First-principles data

formula & symmetry & system & theory & remark & result & measured \\
\hline
orthorhombic OsEr$_{2}$ (001) & Pnma, #62 & - & r2SCAN meta-GGA & - & γ$_{surf}$ 1.19 J/m^2 & - \\
rock-salt HfN & Fm-3m & (100) surface & r2SCAN+rVV10 & - & E$_{vac}$ − E$_{F}$ 2.23 eV & HfN (Fm-3m): work function 3.7 eV \\
tetragonal Nb$_{4}$Ta$_{4}$Ag$_{7}$RbO$_{24}$ & I4mm, #107 & - & HSE06 hybrid DFT & - & calculated band gap including spin-orbit coupling 2.86 eV; ρ$_{calc}$ 7.67 g cm⁻³; energy above the convex hull of competing phases 48 meV/atom & - \\
Cd2Si2AsP3 & C2 & - & G0W0 with spin-orbit coupling & - & calculated band gap 1.99 eV & - \\
orthorhombic In$_{2}$Er$_{5}$Sb$_{2}$ & Cmce, #64 & - & r2SCAN+rVV10 & - & compression modulus 70 GPa & - \\
rhombohedral MgCs$_{4}$Cl$_{6}$ & R$\bar{3}$c, #167 & - & r2SCAN+rVV10 & - & compression modulus 18 GPa & - \\
AgZn2AlS4 & I-42m & - & r2SCAN meta-GGA & - & formation energy -0.93 eV/atom & - \\
NaNd(SO4)2 & P-1 & - & r2SCAN meta-GGA & - & average volume per atom 12.8 Å³/atom & volume 13.00 Å³/atom (diffraction) \\
tetragonal Ni$_{4}$La$_{3}$P$_{4}$O$_{2}$ & I4/mmm, #139 & Be$_{i}$ center & r2SCAN meta-GGA & - & volume change on inserting one Be atom 16.9 Å³; net cell magnetic moment change ΔM for one added Be atom 0.00 μ_B & - \\
monoclinic ScNaSi$_{2}$O$_{6}$ & C2/c, #15 & - & r2SCAN meta-GGA & - & shear modulus μ 64 GPa; E-modulus 162 GPa & - \\
CuPt-ordered InGaP2 & R3m & - & G0W0 from r2SCAN (with r2SCAN's spin-orbit coupling added) & - & calculated G0W0+SOC direct–fundamental gap difference 0.00 eV & - \\
BiVO4 & Pbcn & - & HSE06 hybrid DFT & - & calculated band gap 3.66 eV & - \\
W3Mo4 & I4/mmm & - & r2SCAN meta-GGA & - & ρ$_{calc}$ 14.07 g cm⁻³; energy above the convex hull of competing phases 6 meV/atom; energy of cohesion 6.63 eV/atom; total density of states (TDOS) at E$_{F}$ 0.52 per eV per atom & - \\
monoclinic V$_{2}$Zr$_{2}$C$_{3}$ & C2/m, #12 & Be$_{i}$ center & r2SCAN meta-GGA & - & binding energy for single-Be insertion -1.33 eV; volume change on inserting one Be atom 7.0 Å³; net cell magnetic moment change ΔM for one added Be atom 0.00 μ_B & - \\
orthorhombic ZrLa$_{2}$Se$_{5}$ & Pnma, #62 & - & r2SCAN+rVV10 & - & compression modulus 71 GPa & - \\
tetragonal Ga$_{3}$Ti$_{2}$ & P4/m, #83 & - & r2SCAN meta-GGA & - & ρ$_{calc}$ 6.54 g cm⁻³; energy above the convex hull of competing phases -6 meV/atom; energy of cohesion 4.08 eV/atom; total density of states (TDOS) at E$_{F}$ 0.52 per eV per atom & - \\
orthorhombic CoBa$_{2}$O$_{4}$ & Pnma, #62 & - & r2SCAN+U & - & maximum local magnetic moment 2.94 μ_B; net magnetization 0.00 T; E(lowest non-FM order) − E(FM) -15 meV per magnetic atom & CoBa2O4 (P21/c): ordered moment 2.69 μB (for Co, at 5 K, by neutron diffraction, on a single crystal) \\
monoclinic W$_{2}$TiO$_{8}$ (100) & P2/c, #13 & - & r2SCAN meta-GGA & - & γ$_{surf}$ 0.41 J/m^2 & - \\
rhombohedral Ga$_{3}$Co$_{12}$Ge & R$\bar{3}$m, #166 & - & r2SCAN meta-GGA & - & average volume per atom 11.4 Å³/atom & - \\
orthorhombic OsMnDy (001) & Imma, #74 & - & r2SCAN meta-GGA & - & E$_{vac}$ − E$_{F}$ 3.51 eV & - \\
CaTi4N6 & C2/m & - & r2SCAN meta-GGA & - & formation energy -1.52 eV/atom & - \\
Ag2CdGeTe3Se & P1 & - & HSE06 hybrid DFT & - & calculated band gap 0.92 eV & - \\
monoclinic Ge$_{5}$Te$_{6}$ (10$\bar{1}$) & C2/m, #12 & - & r2SCAN meta-GGA & - & E$_{vac}$ − E$_{F}$ 4.94 eV & - \\
orthorhombic GaPd$_{2}$Sm (101) & Pnma, #62 & - & r2SCAN meta-GGA & - & r2SCAN molecular adsorption energy of H$_{2}$S -0.81 eV & - \\
Zr3Cu4Ge6 & I4/mmm & - & r2SCAN+rVV10 & - & Wulff shape elongation 1; degree of flatness of the equilibrium particle shape 1.083; relative area of the most exposed facet family in the Wulff construction 42 %; Wulff-averaged surface energy 1.62 J/m^2; 5 nm particle formation energy -0.272 eV/atom; sphericity of the Wulff shape 0.94 & - \\
trigonal NbFeSe$_{3}$ (0001) & P$\bar{3}$1c, #163 & - & r2SCAN+rVV10 & - & γ$_{surf}$ 0.46 J/m^2 & - \\
CaYIn6 & P4/mmm & - & r2SCAN meta-GGA & - & compression modulus 51 GPa & - \\
rhombohedral Nb$_{6}$SrNaKCl$_{18}$ & R3, #146 & - & HSE06 hybrid DFT & - & formation energy -1.66 eV/atom & - \\
monoclinic RhFeSb$_{6}$ (20$\bar{1}$) & C2/m, #12 & - & r2SCAN+rVV10 & - & γ$_{surf}$ 1.09 J/m^2 & - \\
monoclinic Ta$_{2}$Ti$_{3}$C$_{4}$ (31$\bar{2}$) & C2/m, #12 & - & the study of adsorption in HSE06+D4 (starting from r2SCAN's structures) & - & ΔE$_{ads}$(CO) at the HSE06-D4 level -2.715 eV & - \\
cubic TiNi$_{2}$O$_{4}$ (100) & Fd$\bar{3}$m, #227 & - & r2SCAN meta-GGA & may be polar & γ$_{surf}$ 2.07 J/m^2 & - \\
monoclinic WGeAs & C2/m, #12 & - & r2SCAN+rVV10 & - & Wulff shape elongation 1.01; degree of flatness of the equilibrium particle shape 1.13; relative area of the most exposed facet family in the Wulff construction 17 %; Wulff-averaged surface energy 1.832 J/m^2; 5 nm particle formation energy 0.214 eV/atom; sphericity of the Wulff shape 0.94 & - \\